Simulation summary

Zr<sub>3</sub>O (space group P6<sub>3</sub>22), at p = 20 GPa / DFT (r2SCAN) / volume: 16.0 Å³ per atom [experimental value: Zr3O (R-3c) at ambient pressure: volume = 17.83 Å³/atom (diffraction)]
Sc3HfCo4 (space group Pmmm), -1.5% biaxial strain in the (001) plane / DFT (r2SCAN) / computed band gap: 0.00 eV
Pd<sub>4</sub>VSi<sub>5</sub> (space group P3m1) / DFT (r2SCAN) / density of states within about 0.2 eV of the Fermi level: 0.453 states/eV per atom
Y<sub>4</sub>Po<sub>3</sub>Te (space group Pm-3m) / PET-MAD-S 1.6 (machine-learned potential) / energy of formation: -1.19 eV per atom
AlGa<sub>2</sub>NAs<sub>2</sub> (space group P3m1) / DFT (r2SCAN) / density of states within about 0.4 eV of the Fermi level: 0.079 states/eV per atom
PbO2 (space group I41/amd) / DFT (LDA) / volume: 15.5 Å³ per atom [experimental value: PbO2 (P42/mnm): volume = 13.88 Å³/atom (diffraction)]
K2BrI (space group P4/mmm) / vdW-DF3-opt2 / volume: 39.3 Å³ per atom
Ni<sub>2</sub>Fe<sub>7</sub> (space group P-31m) / MEAM (force field) / shear modulus (Hill average): 50.75 GPa / Young's modulus (Hill average): 138.8 GPa / elastic constant C11: 268.4 GPa / elastic constant C12: 138.4 GPa / elastic constant C13: 117.5 GPa / elastic constant C33: 283.1 GPa
AlNiCoSi<sub>2</sub> (space group P2<sub>1</sub>/m) / hybrid DFT (HSE06) / computed band gap: 0.00 eV
Ga<sub>5</sub>CoU (space group P4/mmm), uniaxial [001] strain of +1% / PBEsol+SOC / volume: 16.6 Å³ per atom [experimental value: unstrained Ga5CoU (P4/mmm): volume = 17.21 Å³/atom (diffraction)]
Nb2SSeTe2 (space group #156), +1% equibiaxial strain in (0001), other strain components zero / HISS+SOC / computed band gap: 0.00 eV
FeCo5Al4 (space group P4/mmm), at 5 GPa / DFT (r2SCAN) / net moment: 0.55 μB per atom
Ga<sub>3</sub>Nb<sub>2</sub>Ti (space group Cmmm) / DFT (PBEsol) / bulk modulus: 152 GPa
C<sub>16</sub>H<sub>11</sub>ClO (space group P1) / HISS / computed band gap: 3.36 eV
Na<sub>3</sub>TeF (space group Pm-3m), ε<sub>biax</sub> = +0.5% in the (001) plane / LMBJ / mean electron mass: 0.37 electron masses
PdIrHf (space group Cmcm) / DFT (r2SCAN) / computed band gap: 0.00 eV
Co<sub>2</sub>B<sub>3</sub> (space group P6<sub>3</sub>/mmc), in the unit cell of Ru<sub>2</sub>B<sub>3</sub> / DFT (r2SCAN) / density of states within about 0.2 eV of the Fermi level: 0.741 states/eV per atom
AgScSe<sub>2</sub> (space group P-3m1), ε<sub>biax</sub> = +1.5% in the (10-10) plane / mBJ / hole mass (harmonic mean over directions): 0.360 m_e
Pb5Mg2Se2Te5 (space group R3m), +1% biaxial strain in the (0001) plane / hybrid DFT (HSE06) / computed band gap: 0.93 eV
C10H14O4Pt (space group P-1), -0.8% biaxial strain in the (001) plane / r2SCAN+rVV10 / mean electron mass: 2.38 electron masses
manganese monosilicide (MnSi) (space group Pm-3m) / SevenNet-l3i5 (machine-learned potential) / bulk modulus: 163 GPa [experimental value: MnSi (P213): bulk modulus = 167 GPa (X-ray diffraction in a diamond anvil cell)]
Al<sub>5</sub>Cu<sub>3</sub>Pt<sub>2</sub> (space group P4/mmm), uniaxial [110] strain of +1.2% / DFT (PBEsol) / volume: 13.6 Å³ per atom
NiPd<sub>3</sub>Mn<sub>4</sub> (space group I4/mmm) / MACE-MPA-0 (machine-learned potential) (remark: doubtful: it relaxed to a cell whose proportions differ from the given one's by over 8%; without LO-TO splitting) / top optical phonon: 232 cm⁻¹
Ta<sub>5</sub>C<sub>3</sub>As<sub>2</sub> (space group R-3m), in the unit cell of Ta<sub>5</sub>C<sub>3</sub>P<sub>2</sub> / DFT (r2SCAN) / mean distance to the nearest neighbour: 2.272 Å / mean distance from the As site to its 6 nearest neighbours: 2.600 Å
In<sub>2</sub>AuIr<sub>11</sub>Sc<sub>2</sub> (space group I4/mmm) / DFT (r2SCAN) / density of states within about 0.4 eV of the Fermi level: 0.855 states/eV per atom
rock-salt CoO (space group Fm-3m), -0.8% biaxial strain in the (110) plane / PBEsol+SOC (remark: not the ground state) / net moment: 1.34 μB per atom
Nb3B4 (space group Immm), +3.6% uniaxial strain along [100] / optPBE-vdW / computed band gap: 0.00 eV [experimental value: unstrained Nb3B4 (Immm): band gap = 0 eV (metallic, no gap)]
Lu3C2 (space group P-3m1) / DFT (PBEsol) / volume: 18.2 Å³ per atom
Heusler GaRu<sub>2</sub>Ti (space group Fm-3m) / GAM / bulk modulus: 203 GPa
Cr2Pt3Cu (space group P4/mmm) / PET-OMat-S (machine-learned potential) / elastic constant C44: 113.8 GPa / Poisson's ratio (Hill average): 0.284 / longitudinal speed of sound in a polycrystal: 4.674 km/s / transverse speed of sound in a polycrystal: 2.567 km/s / elastic Debye temperature: 356.7 K
In<sub>2</sub>ZnAg (space group R-3m) / AM05 / density of states within about 0.2 eV of the Fermi level: 0.318 states/eV per atom
pentafluorophenylsilver (AgC<sub>6</sub>F<sub>5</sub>) (space group Cmcm) / r2SCAN+D3(BJ) / energy of formation: -0.68 eV per atom